Simulation summary

Q: What does r²SCAN give for Hf2ZrNiRh2Al3 in Amm2?
A: The modulus of rigidity (G) is 63.0 GPa, the tensile modulus is 167 GPa, the Poisson ratio is 0.33, the mass per unit volume is 8.89 g/cm³, the bulk modulus is 162 GPa and the universal anisotropic index is 1.6.

Task: estimate the r²SCAN result for TmNiGe3 in Cmmm.
Answer: E_f -0.58 eV/atom

Task: estimate the r2SCAN+rVV10 result for CsRb3Se2 in Pmc21.
Answer: E_f -1.29 eV/atom

In experiments on AsO2 (Pnma), the volume is 13.63 Å³/atom (diffraction).
Task: estimate the r2SCAN+rVV10 result for AsO2 in P-1.
Answer: mean atomic volume 13.2 Å³ per atom

Q: What does r2SCAN+rVV10 give for Rb3Tl2Br9 in P-3m1?
A: The elastic constant C11 is 33.5 GPa, the elastic constant C12 is 14.3 GPa, the elastic constant C13 is 12.0 GPa, the elastic constant C33 is 33.4 GPa, the elastic constant C44 is 4.4 GPa and the elastic constant C14 is 2.6 GPa.

Task: estimate the r2SCAN+rVV10 result for Rb2AgCl3F in Immm.
Answer: net magnetic moment μ 0.00 Bohr magnetons per atom

Q: What does r2SCAN+rVV10 give for TlTi2Te4 in C2/m?
A: The first-neighbor distance r(Ti–Te) is 2.77 Å and the first-neighbor distance r(Tl–Te) is 3.41 Å.

Q: What does r2SCAN+U give for Na2InVF8 in Cmmm?
A: The magnetization is 0.14 T.

Task: estimate the r2SCAN+rVV10 result for Na3PmDy2Te6 in C2/m (remark: 4f levels left out).
Answer: theoretical E_g^dir 2.01 eV, theoretical band-gap energy (incl. SOC) 1.11 eV and theoretical lowest direct bandgap including spin-orbit interaction 1.88 eV

Q: What does HSE give for orthorhombic TBCCO-2201 in Cmce?
A: The theoretical E_g^dir is 1.17 eV.

Task: estimate the r²SCAN result for Zr3Pd2PtZn3 in P-62m.
Answer: average QTAIM charge of Zr 1.66 e, average QTAIM charge of Pd -1.62 e, average QTAIM charge of Pt -1.50 e and average QTAIM charge of Zn -0.08 e

Task: estimate the r²SCAN result for Cs2AlPu3O12 in R-3m.
Answer: net magnetic moment μ 0.17 Bohr magnetons per atom